Simulation summary

formula & space group & system & lab value & theory & remark & ω$_{max}$(Γ) [1/cm] \\
\hline
Pd$_{2}$InF$_{8}$ & No. 12 & -0.5% uniaxial strain along [010] & - & PBEsol & without LO-TO splitting & 585 \\
CaAuInGa & No. 12 & at 4.5 GPa & - & PET-OMat-S (machine-learned potential) & without LO-TO splitting & 210 \\
AuBiS$_{2}$ & No. 166 & - & - & PET-OMAD-S (machine-learned potential) & without LO-TO splitting & 394 \\
In$_{3}$BN$_{2}$P$_{2}$ & No. 115 & +1.5% biaxial strain in the (001) plane, other dimensions held & - & HSE06 & without LO-TO splitting & 648 \\
Ga$_{2}$AlPSb$_{2}$ & No. 119 & on the lattice of Ga2AlAsSb2 & - & HSE06 & without LO-TO splitting & 271 \\
WRhCu$_{2}$ & No. 123 & - & - & PBEsol & without LO-TO splitting & 232 \\
ZrOHI & No. 166 & on the lattice of ThOHI & - & r2SCAN+D3(BJ) & without LO-TO splitting & 837 \\
MgCd$_{3}$SeTe$_{3}$ & No. 160 & - & - & HSE06 & without LO-TO splitting & 257 \\
ordered Sn$_{0.125}$Si$_{0.875}$ & No. 8 & -0.8% biaxial strain in the (001) plane & - & r²SCAN & without LO-TO splitting & 513 \\
Cd$_{4}$GeS$_{5}$ & No. 139 & - & - & PBEsol & doubtful: differences from other cells or methods may come from unequal k-meshes, smearings or other settings; without LO-TO splitting & 252 \\
Y$_{3}$CuZrS$_{7}$ & No. 186 & - & - & HSE06 & without LO-TO splitting & 401 \\
BaAlSnH & No. 156 & - & - & PET-OMat-S+D3(BJ) (machine-learned potential) & without LO-TO splitting & 1304 \\
β-KrF2 & P42/mnm & at 0.5 GPa & - & BEEF-vdW & without LO-TO splitting & 499 \\
Ba$_{2}$Pt$_{3}$ & No. 166 & - & - & MACE-MPA-0 (machine-learned potential) & without LO-TO splitting & 138 \\
tetradymite-type Sb2SeTe2 & R-3m & at 4 GPa & Sb2SeTe2 (rhombohedral tetradymite-type, R-3m) at ambient pressure: highest zone-centre phonon = 168 cm⁻¹ (300 K, polarised micro-Raman) & PBEsol+D3(BJ)-ATM & without LO-TO splitting & 191 \\
TiPb$_{2}$O$_{6}$ & No. 162 & - & - & LDA & without LO-TO splitting & 680 \\
Na$_{2}$MgSnSe$_{4}$ & No. 82 & - & - & PBEsol & without LO-TO splitting & 300 \\
BaMnPF & No. 129 & - & - & r²SCAN & without LO-TO splitting & 295 \\
MgPd2Ga & P4/mmm & - & - & LDA & without LO-TO splitting & 300 \\
Hf2PdSi2 & Immm & at 4.5 GPa & - & r²SCAN & without LO-TO splitting & 481 \\
BeZn$_{2}$Te$_{3}$ & No. 156 & at 1 GPa & - & HSEsol & without LO-TO splitting & 489 \\
Cs$_{2}$La$_{2}$ZnCdSe$_{6}$ & No. 38 & - & - & PET-OMat-S+D3(BJ) (machine-learned potential) & without LO-TO splitting & 223 \\
MgZn$_{4}$SSe$_{4}$ & No. 119 & +1% uniaxial strain along [001] & - & SevenNet-l3i5 (machine-learned potential) & without LO-TO splitting & 318 \\
Li2Al & C2/m & - & - & r²SCAN & without LO-TO splitting & 393 \\